[HSE06] YPdIn (space group P-62m): volume = 21.8 Å³/atom
[MEAM (force field)] L12 TiPd3, uniaxial strain ε = +3% along [111]: volume = 15.1 Å³/atom; vs observed: unstrained TiPd3 (Pm-3m): volume = 13.94 Å³/atom (diffraction)